At the DFT-PBEsol level, ZnTe in P63/mmc shows a volume of 22.9 Å³ per atom. Measurements on ZnTe (F-43m) find a volume of 28.08 Å³/atom (diffraction).

At the DFT (LDA) level, Al2InN3 in C2/m, no. 12 shows a volume of 9.7 Å³ per atom.

According to DFT-r2SCAN, MgZnSiO4 in Imma, no. 74 (+2.4% uniaxial strain along [010]) has a volume of 9.6 Å³ per atom.

At the DFT-PBEsol level, Pb2BeS2Se in P3m1, no. 156 shows a volume of 22.9 Å³ per atom.

According to DFT-PBEsol, CdI2-type PdTe2 has a volume of 23.9 Å³ per atom. As measured, it has a volume of 23.90 Å³/atom (113 K, diffraction).

According to PET-OMat-S (machine-learned potential), cubic ZrO2 (at 1.5 GPa) has a volume of 11.1 Å³ per atom. Measurements on ZrO2 (Fm-3m) at ambient pressure find a volume of 10.99 Å³/atom (diffraction).

According to CHGNet 0.3.0 (machine-learned potential), GeSi3C3Sn in Pm, no. 6 has a volume of 14.1 Å³ per atom.

At the PET-OMat-S (machine-learned potential) level, beta-AgBiSe2 (+0.8% biaxial strain in the (10-10) plane) shows a volume of 25.4 Å³ per atom. When unstrained AgBiSe2 (R-3m) is measured, the volume is 24.77 Å³/atom (diffraction).

At the DFT-PBEsol level, beta-SrSi2 in I41/amd, no. 141 (+0.75% biaxial strain in the (001) plane) shows a volume of 22.5 Å³ per atom. In experiments on unstrained SrSi2 (I41/amd), the volume is 22.63 Å³/atom (diffraction).

At the EAM (force field) level, Fe2PtNi5 in Pmm2 shows a volume of 11.3 Å³ per atom.

According to PET-OMat-S (machine-learned potential), HfTiNbN3 in P-3m1, no. 164 (-3% uniaxial strain along [0001]) has a volume of 10.7 Å³ per atom.

At the DFT-PBEsol level, ZrPtSiP in P4/nmm, no. 129 shows a volume of 15.9 Å³ per atom.

According to PET-OMat-S (machine-learned potential), ordered Si3.5Ge0.5C3 in Imm2, no. 44 (-0.8% uniaxial strain along [001]) has a volume of 11.5 Å³ per atom.

At the SevenNet-l3i5 (machine-learned potential) level, PbMgSb4O12 in P-31m, no. 162 shows a volume of 13.7 Å³ per atom.

At the DFT-PBEsol level, Ni2AuAg in Pmm2, no. 25 (-2% uniaxial strain along [100]) shows a volume of 13.7 Å³ per atom.

According to GFN1-xTB (tight binding), ordered Ga0.75Al0.25As in Pm, no. 6 (+2% biaxial strain in the (001) plane) has a volume of 24.1 Å³ per atom.

According to DFT-PBE, BaCaV2O6 in P4/mmm, no. 123 (spins ferromagnetic) has a volume of 11.7 Å³ per atom.

According to PBE+rVV10L, epsilon-Ni3N (-2% biaxial strain in the (0001) plane) has a volume of 9.7 Å³ per atom.

According to DFT-r2SCAN, rock-salt AgCl in Fm-3m, no. 225 has a volume of 21.3 Å³ per atom. Experiment gives AgCl (Fm-3m) a volume of 21.33 Å³/atom (diffraction).

According to DFT-PBE, VHfCN in P4/mmm, no. 123 has a volume of 10.8 Å³ per atom.

According to DFT-PBE, ordered W0.75Mo0.25Si2 in C2/m, no. 12 has a volume of 13.7 Å³ per atom.

According to DFT-PBE, NiAgAl2 in R3m, no. 160 (-1.5% biaxial strain in the (0001) plane) has a volume of 14.8 Å³ per atom.

According to MACE-MPA-0 (machine-learned potential), La2PdCoSi4 in Amm2, no. 38 has a volume of 18.9 Å³ per atom.

According to rev-vdW-DF2, AlB2N3 in C2/m has a volume of 10.1 Å³ per atom.